{"formula": "AuInO", "sg": "Cmme, #67", "xc": "r2SCAN meta-GGA", "N(E) within ~0.2 eV of EF [states/eV per atom]": 0.070}
{"formula": "BaO6SrZr2", "sg": "Amm2, #38", "xc": "PBEsol+U", "conduction-band effective mass [m_0]": 0.53}
{"formula": "Au2InPd", "sg": "P4/mmm, #123", "xc": "PW91", "N(E) within ~0.2 eV of EF [states/eV per atom]": 0.416, "Fermi velocity averaged over the Fermi surface [10⁵ m/s]": 7.172}
{"formula": "BaHf2O6Pb", "sg": "P4/mmm, #123", "xc": "DFT (PBEsol)", "volumetric mass density [g/cm³]": 9.286, "average distance from each atom to its closest neighbor [Å]": 2.240, "cell length a [Å]": 4.148, "unit-cell parameter c [Å]": 8.290, "mean distance d_avg of the 12 nearest atoms from the Ba site [Å]": 2.937}
{"formula": "PbSi4CGe4", "sg": "Imm2", "case": "+3% biaxial strain in the (001) plane, other dimensions held", "xc": "DFT (PBE)", "remark": "doubtful", "N(E) within ~0.2 eV of EF [states/eV per atom]": 0.107}
{"formula": "tantalum pentoxide (Ta2O5)", "sg": "Cmmm, #65", "case": "+1% biaxial (100) strain at constant perpendicular cell length", "xc": "r2SCAN meta-GGA", "direction-averaged hole mass mh (harmonic mean) [m_0]": 2.187, "energy difference ΔE with respect to the unstrained lattice [meV atom⁻¹]": 4.811, "average of the two in-plane principal stresses (tension taken as positive) [GPa]": 5.865}
{"formula": "rock salt hafnium nitride", "sg": "Fm-3m, #225", "xc": "DFT (PBEsol)", "remark": "without LO-TO splitting", "highest phonon wavenumber at q = 0 (without LO–TO splitting) [cm⁻¹]": 512}
{"formula": "face-centered cubic silver", "experiment": "volume = 16.87 Å³/atom (diffraction)", "xc": "MACE-MPA-0 (machine-learned potential)", "volume [Å^3/atom]": 18.0}
{"formula": "LaAlO3", "sg": "Pm-3m", "case": "on the lattice of LaCrO3", "experiment": "unstrained LaAlO3 (amorphous): band gap = 5.6 eV", "xc": "WC", "theoretical VBM–CBM gap [eV]": 3.31}
{"formula": "GeLi8O6", "sg": "R-3, #148", "case": "(0001) plane strained biaxially by +1.6%", "xc": "rigid-ion Morse (force field)", "energy difference ΔE with respect to the unstrained lattice [meV atom⁻¹]": 3.153, "average of the two in-plane principal stresses (tension taken as positive) [GPa]": 3.733}
{"formula": "AlAsB2P2", "sg": "P3m1, #156", "case": "(10-10) plane strained biaxially by +3%", "xc": "DFT (PBEsol)", "N(E) within ~0.2 eV of EF [states/eV per atom]": 0.261, "energy difference ΔE with respect to the unstrained lattice [meV atom⁻¹]": 22.48, "average of the two in-plane principal stresses (tension taken as positive) [GPa]": 7.849}
{"formula": "C6Ta5Zr", "sg": "P2/m, #10", "case": "-3% biaxial (001) strain at constant perpendicular cell length", "xc": "WC", "theoretical VBM–CBM gap [eV]": 0.00}
{"formula": "CoVSe4", "sg": "Cmmm", "case": "at 5 GPa", "xc": "BLYP", "N(E) within ~0.2 eV of EF [states/eV per atom]": 0.988}
{"formula": "ferroelectric lithium niobate", "sg": "R3c, #161", "case": "(11-20) plane strained biaxially by -1.5%", "xc": "DFT (PBEsol)", "strain perpendicular to the (11-20) plane [%]": 1.002}
{"formula": "hcp aluminum", "sg": "P6_3/mmc, #194", "xc": "optB88-vdW", "lowest zone-center optical phonon frequency (negative if imaginary) [cm⁻¹]": 110.7}
{"formula": "PbSSeSn", "sg": "Pm, #6", "case": "uniaxial strain ε = -1.5% along [010]", "xc": "TPSS", "conduction-band effective mass [m_0]": 0.18}
{"formula": "F2K3O3V", "sg": "Fmm2, #42", "xc": "PBE+U", "volume [Å^3/atom]": 18.3}
{"formula": "AsAu3S3", "sg": "R3c, #161", "xc": "DFT (PBEsol)", "remark": "doubtful", "cell length a [Å]": 10.55}
{"formula": "YAgMg", "sg": "P-62m", "case": "on the lattice of YAgGe", "xc": "PET-MAD-S 1.6 (machine-learned potential)", "G_Hill [GPa]": 23.97, "E_Hill [GPa]": 65.67, "elastic stiffness constant C11 [GPa]": 108.0, "elastic stiffness constant C12 [GPa]": 66.70, "elastic stiffness constant C13 [GPa]": 78.20, "elastic stiffness constant C33 [GPa]": 94.24}
{"formula": "CdSSeZn", "sg": "Pmm2, #25", "xc": "DFT (PBEsol)", "volume [Å^3/atom]": 23.4}
{"formula": "HfO8Si2Sn", "sg": "I-4m2, #119", "xc": "DFT-LDA", "conduction-band effective mass [m_0]": 0.41}
{"formula": "CoMnPt2", "sg": "Pmmm, #47", "case": "uniaxial strain ε = -2.4% along [100]", "xc": "PET-OMat-S (machine-learned potential)", "volume [Å^3/atom]": 12.9}
{"formula": "MoP", "sg": "P-6m2", "case": "+1.2% biaxial strain in the (0001) plane", "experiment": "unstrained MoP (P-6m2): highest zone-centre phonon = 409 cm⁻¹ (single crystal, Raman at room temperature)", "xc": "PET-OMat-S (machine-learned potential)", "remark": "without LO-TO splitting", "highest phonon wavenumber at q = 0 (without LO–TO splitting) [cm⁻¹]": 396}
{"formula": "PtS5SeSn2", "sg": "P3m1, #156", "case": "uniaxial strain ∥ [0001]: +1%, transverse dimensions constant", "xc": "PBE+D3(BJ)", "conduction-band effective mass [m_0]": 0.38}
{"formula": "Al2LaLuO6", "sg": "I-42m, #121", "case": "uniaxial strain ∥ [001]: +3.6%, transverse dimensions constant", "xc": "PET-OMAD-S (machine-learned potential)", "energy difference ΔE with respect to the unstrained lattice [meV atom⁻¹]": 12.86, "uniaxial stress (tension positive) [GPa]": 10.55}
{"formula": "CsCl-type TiZn", "case": "(001) plane strained biaxially by +1.6%", "xc": "PET-MAD-S 1.6 (machine-learned potential)", "remark": "without LO-TO splitting", "highest phonon wavenumber at q = 0 (without LO–TO splitting) [cm⁻¹]": 225}
{"formula": "B8CrFe", "sg": "P2/m, #10", "case": "uniaxial strain ε = +3% along [100]", "xc": "DFT (PBEsol)", "distance from Cr to its farthest first-shell neighbor [Å]": 2.262, "average transverse strain [%]": -0.522}
{"formula": "orthorhombic lutetium chromite", "case": "under 6 GPa pressure", "xc": "r2SCAN meta-GGA", "remark": "not the ground state", "magnetic moment per atom [μB/atom]": 0.60}
{"formula": "Bi2Rh2O7", "sg": "Fd-3m", "xc": "LAK", "N(E) within ~0.4 eV of EF [states/eV per atom]": 0.398}
{"formula": "willemite-II silicon nitride", "sg": "I-43d, #220", "experiment": "Si3N4 (amorphous): electron mass = 0.5 m_e (film, approximate value)", "xc": "DFT (PBE)", "remark": "doubtful", "conduction-band effective mass [m_0]": 0.83}
{"formula": "TiZn2", "sg": "I4/mmm, #139", "xc": "DFT-LDA", "remark": "doubtful: it includes the strain energy of another functional's geometry", "ΔEf [eV per atom]": -0.22}
{"formula": "CdMg3S2Se2", "sg": "Cmm2, #35", "case": "(001) plane strained biaxially by +0.75%", "xc": "DFT (PBE)", "energy difference ΔE with respect to the unstrained lattice [meV atom⁻¹]": 0.387, "average of the two in-plane principal stresses (tension taken as positive) [GPa]": 0.311}